According to r²SCAN+U, Ba₃Mo₂O₉Sc in Cm has an electron density-of-states effective mass of 5.3 m₀, an effective density of states in the conduction band at room temperature of 3.1e+20 cm⁻³, an energy separation to the next conduction band of the same spin of 0.02 eV, a hole effective mass mh* of 1.8 m₀, a density of states effective mass of holes of 3.5 m₀ and an effective density of states at the valence band edge at room temperature of 1.7e+20 cm⁻³. According to DFT-r2SCAN, Cd₂O₆PbU in R3̄ has a principal EFG component Vzz at the Pb site of 9.68 ×10²¹ V/m², a ηQ(Pb) of 0.00, a principal EFG component Vzz at the Cd site of 12.1 ×10²¹ V/m², a ηQ(Cd) of 0.00, a principal EFG component Vzz at the U site of -25.1 ×10²¹ V/m² and a ηQ(U) of 0.00. At the DFT-r2SCAN level, ZrPdPtAl in F-43m shows a colour parameter L* of 70, a CIELAB a* of -2, a CIELAB b* of 9 and a metric chroma C*ab of 10. According to r²SCAN+rVV10, In₂Se₅ in C2/c has a hole eff. mass (b direction) of 1.0 m₀ and an effective hole mass parallel to a of 1.5 m₀. According to DFT-r2SCAN, RhSiZr in P6̄2m has a real part of the dielectric constant at a wavelength of 633 nm of 7.7 and an Im(ε) at 633 nm of 22. At the r²SCAN+rVV10 level, CsNpSe₃Sn in P2₁/m shows an effective density of states at the valence band edge at room temperature of 6.6e+19 cm⁻³, an energy separation to the next valence band of the same spin of 0.05 eV and an energy distance to the opposite-spin VBM of 0.93 eV. At the DFT-r2SCAN level, paracelsian-type Ga₂O₈Si₂Sr shows a C11 of 130 GPa, a C12 of 52.4 GPa, a C13 of 60.9 GPa, a C22 of 139 GPa, a C23 of 53.8 GPa and a C33 of 94.6 GPa. At the DFT-r2SCAN level, V2CrRh in P4/mmm shows a resistivity × MFP, worst axis of 16.2 ×10⁻¹⁶ Ω m² and a spin polarisation of the current of 42 %. According to DFT-r2SCAN, Ba₃Ga₂Sn₂ in Immm has an unscreened Drude plasma frequency ħω_p of 2.05 eV, a minimum Drude plasma frequency over polarization directions of 0.82 eV, a lowest plasmon energy ħω_pl of 10.25 eV, an interband transition threshold of 0.37 eV, an αs (opaque sample) of 57 % and a light transmittance τv of a 10 nm layer of 26 %. According to DFT-r2SCAN, Cu₂Yb in Imma has a DOS at EF of 0.57 per eV per atom. At the DFT-r2SCAN level, CoFeHf₂ in Fm3̄m shows a net magnetization of 0.29 Bohr magnetons per atom. According to DFT-HSE06, monoclinic Cu₂S₃Si has a calculated energy gap of 1.76 eV. Measurements on it find a band gap of 2.56 eV (powder).